SevenNet-0 (machine-learned potential) run on Zn₂NiO₄ [Imma], -1.5% biaxial strain in the (010) plane finished: average volume per atom = 10.4 Å³ per atom
MACE-MPA-0+D3(BJ) (machine-learned potential) run on SiH₃Br [Cmc2₁] finished: average volume per atom = 17.1 Å³ per atom
MACE-MPA-0 (machine-learned potential) run on Hg₄MgSe₂Te₃ [R3m] finished: C44 = 11.66 GPa, polycrystalline Poisson's ratio ν (Hill average) = 0.333, speed of sound (longitudinal, polycrystalline) = 2.894 km/s, transverse sound velocity vt of the polycrystalline aggregate = 1.449 km/s, θD^el = 149.1 K
r2SCAN+rVV10 run on WTaHf₂S₈ [P3m1] finished: theoretical energy band gap = 0.00 eV
r2SCAN meta-GGA run on ScMn2Ga4 [I4/mmm] finished: density of electronic states g(E) within roughly 0.2 eV on either side of the Fermi level = 0.562 states/eV per atom, spin polarisation near the Fermi level = -14.61 %, Hill shear modulus = 56.01 GPa, Young's modulus (Voigt–Reuss–Hill average) = 134.3 GPa, C11 = 170.6 GPa, C12 = 54.08 GPa
DFT-LDA run on Ni₂WTiSi₂ [P2₁/m] (remark: doubtful: it includes the strain energy of another functional's geometry) finished: E_form = -0.68 eV per atom
r2SCAN meta-GGA run on Co₇Zr [Fm3̄m] finished: ρ_calc = 8.643 g/cm^3, ⟨dNN⟩ = 2.577 Å, unit-cell edge length a = 7.288 Å, mean distance between the cobalt site and the 12 closest atoms = 2.577 Å
DFT (PBEsol) run on Cr₂MnGeS₆ [R3], R3 order with 75% unlike pairs finished: theoretical energy band gap = 0.00 eV
DFT (PBEsol) run on Ti4Ru2Fe4Ir2Zn3Ga [Fmm2] finished: total magnetic moment per atom = 0.26 μB per atom
BEEF-vdW run on SnHgAgCuTe₄ [I4̄], +2.25% biaxial strain in the (001) plane finished: theoretical energy band gap = 0.00 eV
DFT (PBEsol) run on HgSe [P3₂21], +0.8% uniaxial strain along [1-100] (remark: doubtful: two programs disagree under PBEsol) finished: effective mass of electrons = 1.10 m_0; vs lab value: unstrained HgSe (F-43m): electron mass 0.03 m_e (density-of-states)
rVV10 run on SiMnSe₄ [C2/m], +1% biaxial strain in the (100) plane, other dimensions held finished: theoretical energy band gap = 0.00 eV
DFT-LDA run on CoI₃ [C2/m], +1.6% uniaxial strain along [010], other dimensions held (remark: doubtful) finished: effective mass of electrons = 0.98 m_0
r2SCAN+D3(BJ) run on GePBr [P6₃mc], at 3 GPa finished: unit-cell edge length a = 3.570 Å, unit-cell parameter c = 11.66 Å, ρ_calc = 4.734 g/cm^3, ⟨dNN⟩ = 2.492 Å, shortest bond length from P to its first coordination sphere = 2.321 Å, longest P–neighbour distance in the first coordination sphere = 2.321 Å
r2SCAN meta-GGA run on Mo2CrMn [Fm-3m] finished: density of electronic states g(E) within roughly 0.2 eV on either side of the Fermi level = 0.920 states/eV per atom, Fermi-surface average of vF = 3.397 10⁵ m/s, Hill shear modulus = 110.8 GPa, Young's modulus (Voigt–Reuss–Hill average) = 293.1 GPa, C11 = 449.8 GPa, C12 = 189.7 GPa
DFT (PBEsol) run on K₂TeAt₆ [I4/m] finished: C33 = 25.02 GPa, C44 = 3.18 GPa, polycrystalline Poisson's ratio ν (Hill average) = 0.356, speed of sound (longitudinal, polycrystalline) = 1.845 km/s, transverse sound velocity vt of the polycrystalline aggregate = 0.873 km/s, θD^el = 83.39 K
HSE06 hybrid DFT run on ZnHg₂Cd₃S₆ [P3m1] finished: average volume per atom = 24.8 Å³ per atom
DFT (PBEsol) run on Ag₃Pt₄Ir [P3m1], +1.5% biaxial strain in the (0001) plane (remark: doubtful) finished: total magnetic moment per atom = 0.03 μB per atom
PET-OMat-S (machine-learned potential) run on TaOsAgO6 [P312], +1% biaxial strain in the (0001) plane finished: average volume per atom = 13.4 Å³ per atom
HSE06 hybrid DFT run on Sn2TiO4 [P42/mbc], +1.5% uniaxial strain along [110] finished: theoretical energy band gap = 2.00 eV; vs lab value: Sn2TiO4 (P42/mbc): optical gap 1.5 eV (roughly, the onset of the photovoltage, at an unstated temperature, by surface photovoltage spectroscopy, on a powder)
r2SCAN meta-GGA run on InPd₂Pr [Fm3̄m], on the lattice of PrAg2In finished: total magnetic moment per atom = 0.58 μB per atom
r2SCAN meta-GGA run on AgFr₂Cl₆ [Fm3̄m] finished: ρ_calc = 4.511 g/cm^3, ⟨dNN⟩ = 2.712 Å, unit-cell edge length a = 10.41 Å, average Cl-site bond length (first coordination sphere) = 2.434 Å
r2SCAN meta-GGA run on PbTl₅Au₆Ba₂ [Pm] finished: density of electronic states g(E) within roughly 0.4 eV on either side of the Fermi level = 0.351 states/eV per atom
SevenNet-0 (machine-learned potential) run on Mo₂VHfN₄ [P3m1], -0.5% biaxial strain in the (0001) plane finished: average volume per atom = 10.2 Å³ per atom
r2SCAN+rVV10 run on C₂H₈FN₄O₄P [Cc], -0.5% uniaxial strain along [001] (remark: doubtful) finished: effective mass of electrons = 3.32 m_0
DFT (PBEsol) run on TlMoOF₂ [P4/mmm], P4/mmm order finished: average volume per atom = 14.2 Å³ per atom
MACE-MPA-0 (machine-learned potential) run on Pt₃ReY₂Si₄ [P4̄m2] finished: average volume per atom = 17.3 Å³ per atom
TASK run on PtCo₆Ge₄ [P3m1], +3% biaxial strain in the (0001) plane, other dimensions held finished: density of electronic states g(E) within roughly 0.4 eV on either side of the Fermi level = 0.850 states/eV per atom, spin polarisation near the Fermi level = -60.56 %, highest spin moment of any atom = 2.057 μB
r2SCAN meta-GGA run on Pt₄Y₃As₄ [Immm], on the lattice of Y3Ni4As4 finished: density of electronic states g(E) within roughly 0.4 eV on either side of the Fermi level = 0.349 states/eV per atom
r2SCAN+D3(BJ) run on C₁₈H₂₂Al₂O₄Se₂ [P1̄], at 1 GPa finished: theoretical smallest valence-to-conduction band gap at the same k-point = 3.864 eV
PBEsol+D3 run on AgSO4 [I-4] (remark: doubtful: a missing or small moment may come from starting with too little spin, or none) finished: density of electronic states g(E) within roughly 0.2 eV on either side of the Fermi level = 0.611 states/eV per atom
r2SCAN meta-GGA run on PdHfSc₂ [P4/mmm] finished: average volume per atom = 20.5 Å³ per atom